Simulation summary

DFT-r2SCAN gives cubic vanadium carbide V₈C₇ (P4₃32) an E_form of -0.64 eV/atom.
DFT-r2SCAN predicts that rhombohedral gallium hafnium nitride Ga₂Hf₅N₃ (R-3m) has an E_form of -1.34 eV/atom.
DFT-HSE06 gives monoclinic ordered Sr₀.₅Ca₀.₅O₂ (C2) a calculated smallest valence-to-conduction band separation at the same k-point of 5.60 eV.
DFT-r2SCAN predicts that the (112) surface of Y7BiV8O32 (I-4) has a surface energy per unit area of 1.02 J m⁻².
r2SCAN+rVV10 predicts that orthorhombic barium lead telluride Ba₃PbTe₄ (Pmmm) has an E_form of -1.68 eV/atom.
r2SCAN+rVV10 predicts that orthorhombic silver aluminium oxide (Pna2₁) has a net magnetization of 0.00 Bohr magnetons per atom.
DFT-r2SCAN gives Bi6TeO12 (R-3) a B0 of 70 GPa.
DFT-r2SCAN gives delta′-dititanium nitride (I4₁/amd) a specific surface energy of the easiest face in its most favourable termination of 2.06 J m⁻² and a work function Φ for the most stable facet and termination of 3.58 eV.
DFT-r2SCAN predicts that Zr2FeSi2 (C2/m) has a B0 of 146 GPa.
In experiments on Eu2SiO4 (P21/c), the band gap is 2.5 eV (295 K, optical absorption edge). DFT-HSE06 predicts that orthorhombic europium(II) orthosilicate has a calculated smallest valence-to-conduction band separation at the same k-point of 2.19 eV.
DFT-r2SCAN predicts that orthorhombic intermetallic SrLa₃Ru (Cmmm) has a density ρ of 5.29 g/cm³, a decomposition energy (negative if stable) of 55 meV per atom, a cohesive energy (E_coh) of 4.14 eV/atom and an electronic DOS g(EF) of 1.02 per eV per atom.
r2SCANh gives orthorhombic silver orthothiophosphate (Pmn2₁) an E_form of -0.30 eV/atom.